When the (001) surface of cubic AgS2 (Pa-3) (15.3 Å film) is calculated with HSE06, the calculated band gap is 0.00 eV.
We ran SG4 on trigonal Fr2KCl3 (P-3m1) and found that its calculated band gap is 4.50 eV.
When Ca2Sc3InO8 (Cm) is calculated with PBE0-1/3, the calculated band gap is 6.40 eV.
When the (010) surface of orthorhombic CsRbAuP (Ama2) (19.0 Å film) is calculated with PBEsol (remark: doubtful: the gap is so narrow that the bands may be crossed or inverted), the calculated band gap is 0.02 eV.
We ran PBEsol+DMFT on the (010) surface of monoclinic CoCu3 (C2/m) (4.9 Å film) and found that its calculated band gap is 0.00 eV.
We ran LDA on Mn4Al3Zn (Im-3m) and found that its calculated band gap is 0.00 eV.
We ran PBEsol on tetragonal Sr2ScO3Cl (P4/nmm) and found that its calculated band gap is 3.92 eV.
When the (100) surface of orthorhombic Cs2Te3 (Immm) (4.4 Å film) is calculated with HSE06, the calculated band gap is 1.76 eV.
We ran HISS on the (110) surface of K3BAs2 (C2/c) (12.6 Å film) and found that its calculated band gap is 1.93 eV.
We ran HSEsol on rhombohedral Co4Pd (R-3m) and found that its calculated band gap is 0.00 eV.
When orthorhombic Zn2Hg2SSeTe2 (Pmm2) is calculated with HSE06, the calculated band gap is 0.63 eV.
We ran N12-SX on the (110) surface of NaO (Cmce) (4.3 Å film) and found that its calculated band gap is 2.93 eV.
When a thin film exposing the (001) face of Ag4Cu (about 11 Å thick ({103} on the underlying tetragonal axes)) is calculated with LDA, the calculated band gap is 0.00 eV.
We ran HSE06 on the (10-11) surface of rhombohedral Rh2AgSn4 (R-3m) (7.3 Å film) and found that its calculated band gap is 0.00 eV.
When the (110) surface of tetragonal Zr2NbAg (P4/mmm) (4.8 Å film) is calculated with r2SCAN+D3(BJ), the calculated band gap is 0.00 eV.
When the (100) surface of VAlO3 (P21/m) (14.7 Å film) is calculated with HSE06 (remark: not the ground state), the calculated band gap is 2.64 eV.
We ran WC on triclinic MgCdZn4S2Se4 (P1) and found that its calculated band gap is 1.43 eV.
We ran HSEsol on Na3Cu3P2Se2S6 (P1) and found that its calculated band gap is 2.81 eV.
We ran HSE06 on the (110) surface of tetragonal RhPt5 (P4/mmm) (3.9 Å film) and found that its calculated band gap is 0.00 eV.
When the (11-20) surface of hexagonal Ru3Ir (P-6m2) (8.1 Å film) is calculated with HSE06, the calculated band gap is 0.00 eV.
When the (100) surface of tetragonal RuRh8 (I4/mmm) (4.0 Å film) is calculated with r2SCAN, the calculated band gap is 0.00 eV.
When the (001) surface of orthorhombic Pd4Cu5 (Immm) (10.6 Å film) is calculated with HISS, the calculated band gap is 0.00 eV.
We ran sX-LDA on the (100) surface of tetragonal Li2AgAsS4 (I-42m) (5.5 Å film) and found that its calculated band gap is 2.79 eV.
We ran HSE06 on the (11-20) surface of BaCdOS (P63mc) (10.4 Å film) and found that its calculated band gap is 3.15 eV.
We ran PBEsol+DMFT on Hf3TiCr2Ir2 (I4mm) and found that its calculated band gap is 0.00 eV.
We ran SG4 on the (010) surface of rhombohedral Cd4HgSe2Te3 (R3m) (4.5 Å film) and found that its calculated band gap is 1.85 eV.
We ran HSE06 on trigonal LaIrSbO6 (P312) (remark: doubtful) and found that its calculated band gap is 0.67 eV.
We ran r2SCAN+rVV10 on rhombohedral PbSnO3 (lead metastannate) (R-3) and found that its calculated band gap is 3.46 eV. In experiments on PbSnO3 (Fd-3m), the band gap is 2.8 eV (powder, UV-vis diffuse reflectance).
We ran HSE06 on monoclinic Zr2AlSi2 (C2/c) and found that its calculated band gap is 0.00 eV.
We ran HSE06 on the (110) surface of V5W4Cr (P4/mmm) (8.5 Å film) and found that its calculated band gap is 0.00 eV.
We ran HSE06 on monoclinic LaAuO3 (P2_1/m) and found that its calculated band gap is 3.40 eV.
We ran HSE06 on the (110) surface of tetragonal AgCu7 (P4/mmm) (3.7 Å film) and found that its calculated band gap is 0.00 eV.